Calculated properties

GGA-PBE run on cubic perovskite SrTiO3, neutral H in an interstitial position, 40-atom supercell (remark: doubtful) finished: maximum spin magnetic moment on a single atom = 0.527 μ_B
GGA-PBE run on CaCrO4 (space group I41/amd, tetragonal), neutral O vacancy defect, 36-atom supercell (remark: doubtful) finished: maximum spin magnetic moment on a single atom = 1.159 μ_B
r2SCAN meta-GGA run on MgCr2O4 (space group I41/amd, tetragonal) finished: maximum spin magnetic moment on a single atom = 2.414 μ_B [observed: ordered moment = 1.94 μB (for Cr, neutron diffraction)]
r2SCAN meta-GGA run on Ba2RuSnO6 (space group P4/mmm) (remark: doubtful) finished: maximum spin magnetic moment on a single atom = 1.123 μ_B
PBE0@PBE run on Na2ReI6 (space group R-3, rhombohedral) finished: maximum spin magnetic moment on a single atom = 2.196 μ_B
HSE06 hybrid DFT run on CrSiTe3 (space group R-3, rhombohedral), isolated sheet, 2-layer slab finished: maximum spin magnetic moment on a single atom = 3.411 μ_B
GGA-PBEsol run on orthorhombic CrB, (001) surface, film thickness 21.7 Å (remark: doubtful: differences from other cells or methods may come from unequal k-meshes, smearings or other settings) finished: maximum spin magnetic moment on a single atom = 1.051 μ_B
PBE+D2 run on 3C-SiC (space group F-43m, cubic), neutral C vacancy defect, 54-atom supercell finished: maximum spin magnetic moment on a single atom = 0.000 μ_B
DFT-LDA run on Ni4SiGeO8 (space group F-43m) finished: maximum spin magnetic moment on a single atom = 1.531 μ_B
GGA-PBEsol run on ordered W0.75Mo0.25O3 (space group P4, tetragonal), N replacing O (site 6 of 6), substituted fraction x = 1/24 (remark: doubtful) finished: maximum spin magnetic moment on a single atom = 0.219 μ_B
DFT-LDA run on hexagonal GdCl3 finished: maximum spin magnetic moment on a single atom = 6.931 μ_B
GGA-PBE run on NiAs-type CrTe (space group P63/mmc), (10-10) surface, 7.1 Å film finished: maximum spin magnetic moment on a single atom = 3.718 μ_B
HSE06 hybrid DFT run on CdMnS2 (space group R3m), (11-20) surface, 8.2 Å film (remark: not the ground state) finished: maximum spin magnetic moment on a single atom = 4.481 μ_B
HSE06 hybrid DFT run on ordered Ga0.6Al0.4Sb (space group Cm, monoclinic), neutral Sb antisite on the Ga site (site 1 of 3), 30-atom supercell finished: maximum spin magnetic moment on a single atom = 0.000 μ_B
r2SCAN+rVV10 run on NiFeSb (space group R3m, rhombohedral) finished: maximum spin magnetic moment on a single atom = 3.296 μ_B
GGA-PBE run on zircon (ZrSiO4), Cl replacing O, substituted fraction x = 1/24 finished: maximum spin magnetic moment on a single atom = 0.253 μ_B